Computed values

We ran WC on a slab cut parallel to the (001) plane of MgFe2O3 (with a thickness of about 13 Å) and found that its net magnetic moment μ is 1.32 μ_B/atom.

We ran GGA-PBEsol on a (110) film of VPtSi (about 8 Å thick (on the ordered crystal's own axes), with Nb for the outermost Si) and found that its net magnetic moment μ is 0.30 μ_B/atom.

We ran GGA-PBE on the (110) surface of MoFePtNi [P4mm] (3.8-Å-thick slab) and found that its net magnetic moment μ is 0.95 μ_B/atom.

When Fe3Pt (Pm-3m) is measured, the saturation moment per atom is 2.15 μB. When L12 Fe3Pt [Pm-3m] is calculated with GGA-PBE, the net magnetic moment μ is 2.14 μ_B/atom.

We ran LAK on ZrVH4 [R-3m] (remark: doubtful) and found that its net magnetic moment μ is 0.31 μ_B/atom.

When the (11-20) surface of Bh CoPt [P-6m2] (5.4-Å-thick slab) is calculated with GGA-PBEsol, the net magnetic moment μ is 1.18 μ_B/atom.

When the (11-20) surface of CrMnTe2 [R3m] (8.9-Å-thick slab) is calculated with GGA-PBEsol, the net magnetic moment μ is 2.08 μ_B/atom.

We ran r²SCAN on ThCoAu [P63/mmc] and found that its net magnetic moment μ is 0.35 μ_B/atom.

In experiments on CoFe (Pm-3m), the saturation moment per atom is 2.35 μB (CsCl type (B2), atomically ordered). We ran LDA on B2 CoFe and found that its net magnetic moment μ is 2.14 μ_B/atom.

We ran GGA-PBEsol on the (11-20) surface of KTiPBr [R3m] (5.7-Å-thick slab) (remark: doubtful: the cells may differ in a second way, such as a distortion that only some of them made, so their differences needn't come from the stated change) and found that its net magnetic moment μ is 0.08 μ_B/atom.

When LaEuVPO8 [I-4m2] is calculated with HSE, the net magnetic moment μ is 0.50 μ_B/atom.

We ran GGA-PBE on CaCu5-type YNi5 and found that its net magnetic moment μ is 0.24 μ_B/atom.

We ran GGA-PBE on the (010) surface of CrAs [Pnma] (5.4 Å film) and found that its net magnetic moment μ is 1.41 μ_B/atom.

In experiments on Ni (Fm-3m), the saturation moment per atom is 0.6 μB (bulk). We ran GGA-PBE on γ-nickel and found that its net magnetic moment μ is 0.62 μ_B/atom.

When the (001) surface of B20 MnSi [P213] (11.2 Å film) is calculated with LDA, the net magnetic moment μ is 0.63 μ_B/atom.

We ran GGA-PBE on a slab cut parallel to the (110) plane of ferric antimonate (ca. 7 Å thick, in the ordered crystal's own setting, outermost O sites occupied by Se) (remark: doubtful) and found that its net magnetic moment μ is 0.61 μ_B/atom.

When the (110) surface of Heusler MnNi2Sb (8.4-Å-thick slab) is calculated with r²SCAN, the net magnetic moment μ is 1.13 μ_B/atom.

When the (10-10) surface of L11 NiCu (5.8-Å-thick slab) is calculated with GGA-PBE (remark: doubtful), the net magnetic moment μ is 0.23 μ_B/atom.

We ran GGA-PBEsol on the (010) surface of CrNb2CN2 [Imm2] (8.6-Å-thick slab) and found that its net magnetic moment μ is 0.25 μ_B/atom.

When a nanosheet of CrCo3O8 [R-3m] (1L) is calculated with PBE+D3(BJ), the net magnetic moment μ is 0.27 μ_B/atom.

When a nanosheet of MnFeSe2 [P-4m2] (4 ML) is calculated with rev-vdW-DF2, the net magnetic moment μ is 0.66 μ_B/atom.

When a nanosheet of CeLaTeI2 [R3m] (1L) is calculated with PBE+D3(BJ), the net magnetic moment μ is 0.25 μ_B/atom.

When ZrNb2Mn8Al [P3m1] is calculated with GGA-PBE (remark: doubtful), the net magnetic moment μ is 0.09 μ_B/atom.

When the (111) surface of L12 Fe3Pd (4.2-Å-thick slab) is calculated with vdW-DF, the net magnetic moment μ is 2.15 μ_B/atom.

We ran GGA-PBE on the (11-20) surface of manganese monoantimonide [P63/mmc] (8.0-Å-thick slab) and found that its net magnetic moment μ is 1.66 μ_B/atom.

In experiments on Fe0.5Cr0.5 (alloy, Im-3m), the saturation moment per atom is 0.93 μB (saturation magnetisation at 0 K). When CsCl-type CrFe is calculated with GGA-PBE, the net magnetic moment μ is 0.95 μ_B/atom.

When WCo2 [Fd-3m] is calculated with vdW-DF-cx, the net magnetic moment μ is 0.00 μ_B/atom.

When a slab cut parallel to the (110) plane of NiFe (thickness ≈ 10 Å, Mn substituted for the outermost Fe) is calculated with WC, the net magnetic moment μ is 1.84 μ_B/atom.

Experimentally, Fe (Im-3m) has a saturation moment per atom of 2.2 μB (bcc). We ran revPBE on bcc Fe [Im-3m] and found that its net magnetic moment μ is 2.12 μ_B/atom.

When a nanosheet of manganese selenophosphate [R-3] (1L) is calculated with rev-vdW-DF2 (remark: not the ground state), the net magnetic moment μ is 0.91 μ_B/atom.

When MnRuAs (P-62m) is measured, the net moment is 1.32 μB/atom (from the saturation magnetisation). We ran r²SCAN on MnRuAs [P-62m] and found that its net magnetic moment μ is 1.37 μ_B/atom.

When the (010) surface of RuCoNi [P21/m] (5.1-Å-thick slab) is calculated with GGA-PBEsol, the net magnetic moment μ is 0.69 μ_B/atom.